| crystal | symmetry | method | result | experiment |
|---|---|---|---|---|
| RuCs3F6 | C2/m | r²SCAN shifted to the HSE06 gap | refractive index at long wavelengths 1.55; electronic permittivity 2.39; refractive index at 589 nm 1.56; birefringence at long wavelengths 0.006; birefringence at 589 nm 0.007; Abbe number 48 | - |
| NaPHSe3 | C2/m | r²SCAN shifted to the HSE06 gap | refractive index at long wavelengths 2.43; electronic permittivity 5.93; refractive index at 589 nm 2.65; birefringence at long wavelengths 0.160; birefringence at 589 nm 0.205; onset of direct absorption at 1 per μm 2.64 eV | - |
| EuLiAs2O7 | P1 | r²SCAN shifted to the HSE06 gap | refractive index at long wavelengths 1.66; electronic permittivity 2.75; refractive index at 589 nm 1.68; birefringence at long wavelengths 0.044; birefringence at 589 nm 0.049; Abbe number 43 | - |
| Y2DyCs3Se6 | C2/m | r²SCAN+rVV10 shifted to the HSE06 gap | refractive index at long wavelengths 2.27; electronic permittivity 5.16; refractive index at 589 nm 2.41; birefringence at long wavelengths 0.063; birefringence at 589 nm 0.089; Abbe number 11 | - |
| IrSiTe | P21/c | r²SCAN shifted to the HSE06 gap | refractive index at long wavelengths 3.90; electronic permittivity 15.2; refractive index at 589 nm 4.86; birefringence at long wavelengths 0.280; birefringence at 589 nm 0.615; onset of direct absorption at 1 per μm 1.75 eV | - |
| TaInBa2S6 | P2_1/c | r²SCAN+rVV10 shifted to the HSE06 gap | refractive index at long wavelengths 2.94; electronic permittivity 8.65; refractive index at 589 nm 3.76; birefringence at long wavelengths 0.023; birefringence at 589 nm 0.090; onset of direct absorption at 1 per μm 1.89 eV | - |
| HgAg2SiSe4 | I-42m | r²SCAN+rVV10 shifted to the HSE06 gap | refractive index at long wavelengths 2.85; electronic permittivity 8.14; refractive index at 589 nm 3.13; birefringence at long wavelengths 0.076; birefringence at 589 nm 0.123; onset of direct absorption at 1 per μm 1.02 eV | - |
| chalcopyrite Ga0.5Al0.5N | - | r²SCAN shifted to the HSE06 gap | refractive index at long wavelengths 2.11; electronic permittivity 4.47; refractive index at 589 nm 2.16; birefringence at long wavelengths 0.007; birefringence at 589 nm 0.008; Abbe number 34 | Ga0.5Al0.5N (alloy, P63mc): electronic permittivity = 4.4 (film, in the basal plane, infrared ellipsometry) |
| Mn2Hf3S8 | C2/m | r²SCAN shifted to the HSE06 gap | refractive index at long wavelengths 2.76; electronic permittivity 7.63; refractive index at 589 nm 3.21; birefringence at long wavelengths 0.088; birefringence at 589 nm 0.277; onset of direct absorption at 1 per μm 2.10 eV | - |
| Li2Ta2O3F6 | P3121 | r²SCAN shifted to the HSE06 gap | refractive index at long wavelengths 1.62; electronic permittivity 2.64; refractive index at 589 nm 1.65; birefringence at long wavelengths 0.064; birefringence at 589 nm 0.076; Abbe number 33 | - |
| NpBi2Rb3Se6 | C2/m | r²SCAN+rVV10 shifted to the HSE06 gap | refractive index at long wavelengths 2.57; electronic permittivity 6.58; refractive index at 589 nm 2.79; birefringence at long wavelengths 0.194; birefringence at 589 nm 0.272; onset of direct absorption at 1 per μm 2.59 eV | - |
| Tl2CePuS4 | P2/m | r²SCAN+rVV10 shifted to the HSE06 gap | refractive index at long wavelengths 2.37; electronic permittivity 5.63; refractive index at 589 nm 2.47; birefringence at long wavelengths 0.049; birefringence at 589 nm 0.079; onset of direct absorption at 1 per μm 2.63 eV | - |
| C10H18AuClCuN4O4 | C222_1 | r²SCAN+rVV10 shifted to the HSE06 gap | refractive index at long wavelengths 1.63; electronic permittivity 2.65; refractive index at 589 nm 1.65; birefringence at long wavelengths 0.112; birefringence at 589 nm 0.122; Abbe number 50 | - |
| AmLi2SiO4 | I-42m | r²SCAN shifted to the HSE06 gap | refractive index at long wavelengths 1.92; electronic permittivity 3.67; refractive index at 589 nm 2.01; birefringence at long wavelengths 0.013; birefringence at 589 nm 0.024; onset of direct absorption at 1 per μm 2.81 eV | - |
| CuIn5Se4S4 | P-42m | r²SCAN+rVV10 shifted to the HSE06 gap | refractive index at long wavelengths 2.61; electronic permittivity 6.82; refractive index at 589 nm 2.78; birefringence at long wavelengths 0.081; birefringence at 589 nm 0.101; onset of direct absorption at 1 per μm 1.40 eV | - |
| C11H17N3O4S | P-1 | r²SCAN+rVV10 shifted to the HSE06 gap | refractive index at long wavelengths 1.82; electronic permittivity 3.30; refractive index at 589 nm 1.91; birefringence at long wavelengths 0.526; birefringence at 589 nm 0.699; onset of direct absorption at 1 per μm 3.45 eV | - |